Calculated properties

rock-salt CsF (Fm-3m) by PBEsol -> lattice constant a 5.955 Å, mass density 4.777 g/cc, mean nearest-neighbor separation 2.978 Å, average distance from Cs to its 6 nearest neighbors 2.978 Å; vs expt.: a = 6 Å (rock-salt), density 4.65 g/cm³
Cd2SSe (P3m1) by r2SCAN -> lattice constant a 4.252 Å, c 6.936 Å
YScN2 (P4/mmm), O(N) (next to 4 Sc and 2 Y), site fraction 1/16 by PBEsol -> lattice constant a 3.316 Å, c 4.658 Å, mean dopant-site bond length (CN = 6) 2.385 Å, relative variation of the volume per atom -0.227 %
Mg3ZnO4 (Pm-3m) by PBEsol -> lattice constant a 4.231 Å
Mn3Ir (P63/mmc) by PBEsol -> lattice constant a 5.115 Å, c 4.006 Å, mass density 13.07 g/cc, mean nearest-neighbor separation 2.443 Å, closest atom–atom distance 2.411 Å; vs expt.: Mn3Ir (L12 (AuCu3 type), Pm-3m): density 11070 kg/m³
KLaC2O6 (Pmn21) by PBEsol -> lattice constant a 5.114 Å, lattice parameter b 6.404 Å, c 8.283 Å, mass density 3.648 g/cc, mean nearest-neighbor separation 1.551 Å, average distance from C to its 3 nearest neighbors 1.295 Å
shandite Rh3Sn2S2 (R-3m), Bi(S), site fraction 1/8 by r2SCAN -> lattice constant a 5.690 Å, c 13.61 Å, mean dopant-site bond length (CN = 3) 2.656 Å, relative variation of the volume per atom 2.068 %
CaF2 (Fm-3m) by PBE -> lattice constant a 5.509 Å; vs expt.: a = 5.46 Å (fluorite, 298 K)
Ti3Ta3Al2C4 (P3m1), Ag(Ti) (site 3 of 3), doped with 16.7% silver by r2SCAN -> lattice constant a 3.113 Å, c 18.77 Å, mean dopant-site bond length (CN = 3) 2.447 Å, relative variation of the volume per atom 0.875 %
Co3NiSi8 (Pmmm), Fe substituting for Co (site 2 of 2), 1 in 6 by LDA -> lattice constant a 3.737 Å, lattice parameter b 5.310 Å, c 7.500 Å, mean dopant-site bond length (CN = 8) 2.282 Å, relative variation of the volume per atom 0.215 %
Cs2AgSbBr6 double perovskite by PBEsol -> lattice constant a 11.08 Å; vs expt.: a = 11.158 Å (single crystal, single-crystal X-ray diffraction)
LaY2ScO6 (R3), Ca(Y) (site 2 of 2), site fraction 1/6 by PBE -> lattice constant a 5.821 Å, c 14.85 Å, mean dopant-site bond length (CN = 6) 2.342 Å, relative variation of the volume per atom 0.417 %
ordered Sn0.5Si0.5C (P3m1) by PBE -> lattice constant a 3.349 Å, c 16.52 Å
ordered BaZr0.5Ti0.5O3 (P4mm) by r2SCAN -> lattice constant a 5.769 Å, c 4.194 Å, mass density 6.064 g/cc, mean nearest-neighbor separation 2.147 Å, average distance from Ti to its 5 nearest neighbors 1.950 Å
Ti2Ag (I4/mmm) by PBE -> lattice constant a 2.936 Å, c 12.06 Å; vs expt.: a = 2.95 Å (MoSi2 type (C11b))
chalcopyrite LiInS2 (I-42d), Sb substituting for S, 6.25% Sb by r2SCAN -> lattice constant a 5.747 Å, c 11.30 Å, mean dopant-site bond length (CN = 4) 2.780 Å, relative variation of the volume per atom 2.402 %
InSbTe3, Cl(Te) (next to 3 In and 3 Sb) in a sheet, site fraction 1/12 by PBE -> lattice constant a 4.320 Å, lattice parameter b 7.401 Å, height difference Δz between the highest and lowest atoms 7.335 Å, mean dopant-site bond length (CN = 6) 3.229 Å, relative change in area per atom 0.198 %
In4Se3S, sheet by PBEsol -> lattice constant a 3.948 Å, lattice parameter b 6.830 Å, height difference Δz between the highest and lowest atoms 5.384 Å
ordered Hf0.25Zr0.5Ti0.25O2 (Cmmm), La(Zr), doped with 25% lanthanum by r2SCAN -> lattice constant a 6.799 Å, lattice parameter b 6.886 Å, c 6.512 Å, mean dopant-site bond length (CN = 6) 2.332 Å, relative variation of the volume per atom 4.631 %
ordered HfGe0.5Si0.5O4 (I-4), Ta(Hf) (site 1 of 2), site fraction 1/4 by PBE -> lattice constant a 4.842 Å, c 10.50 Å, mean dopant-site bond length (CN = 8) 2.187 Å, relative variation of the volume per atom -0.812 %
LaScH4 (R-3m) by PBE -> lattice constant a 3.672 Å, c 18.44 Å
ScHfCN (R3m) by PBE -> lattice constant a 3.250 Å, c 15.95 Å
alpha-GeTe by PBE -> lattice constant a 4.219 Å, c 10.86 Å; vs expt.: a = 4.156, c = 10.663 Å (rhombohedral)
LuYAl2O6 (Imm2) by PBE -> lattice constant a 5.238 Å, lattice parameter b 7.505 Å, c 5.250 Å
NaCl-type SnSe, Sb(Se), doped with 6.25% antimony by PBE (remark: doubtful: the k-mesh, or the interpolation on it, may be too coarse) -> lattice constant a 6.052 Å, mean dopant-site bond length (CN = 6) 3.031 Å, relative variation of the volume per atom 0.241 %
Ti2SnCN2 (P3m1) by PBEsol -> lattice constant a 3.095 Å, c 7.691 Å
ScIn3O6 (R3), Ti(Sc), site fraction 1/4 by r2SCAN -> lattice constant a 5.476 Å, c 14.51 Å, mean dopant-site bond length (CN = 6) 2.028 Å, relative variation of the volume per atom -0.108 %
ordered Cd0.5Hg0.5Te (P3m1), Li(Hg), site fraction 1/9 by PBEsol -> lattice constant a 4.572 Å, c 7.517 Å, mean dopant-site bond length (CN = 4) 2.700 Å, relative variation of the volume per atom -1.412 %
ordered Ta0.5Nb0.5P (Cm) by r2SCAN -> lattice constant a 11.90 Å, lattice parameter b 3.326 Å, c 10.01 Å, mass density 8.800 g/cc, mean nearest-neighbor separation 2.531 Å, cell angle beta (conventional cell) 106.2 deg
ordered Hf0.5Ti1.5CN (Pm), Zr(Ti) (site 3 of 3), site fraction 1/12 by r2SCAN -> lattice constant a 5.376 Å, lattice parameter b 3.106 Å, c 5.390 Å, mean dopant-site bond length (CN = 6) 2.219 Å, relative variation of the volume per atom 1.976 %
hexagonal YPdAl (P-62m) by PBE -> lattice constant a 7.173 Å, c 4.065 Å, mass density 6.113 g/cc, mean nearest-neighbor separation 2.788 Å, closest atom–atom distance 2.651 Å; vs expt.: a = 7.22, c = 3.943 Å (300 K, X-ray powder diffraction)
Mg2ZnO3 (P-3m1), P substituting for O (next to 6 Mg), 1 in 27 by PBE -> lattice constant a 3.077 Å, c 7.453 Å, mean dopant-site bond length (CN = 6) 2.355 Å, relative variation of the volume per atom 3.922 %